{"compound": "Nd10 O1 Se14", "space_group": "I41/acd", "method": "vdW-DF3-opt2", "lattice constant a [Å]": 15.616, "lattice constant c [Å]": 20.638, "lab value": "a = 15.598, c = 20.629 Å (293 K, diffraction)"}
{"compound": "cubic La2O3", "space_group": "Ia-3", "method": "MS2", "lattice constant a [Å]": 11.310, "lab value": "a = 11.42 Å"}
{"compound": "pyrochlore La2Hf2O7", "method": "optB88-vdW", "lattice constant a [Å]": 10.800, "lab value": "a = 10.792 Å (polycrystal, 295 K, synchrotron X-ray diffraction)"}
{"compound": "Ba6SbB3S12", "space_group": "P21/c", "method": "BLYP", "remark": "it relaxed far from the starting structure", "lattice constant a [Å]": 13.420, "lattice constant b [Å]": 21.725, "lattice constant c [Å]": 8.861, "cell angle β [degrees]": 102.71}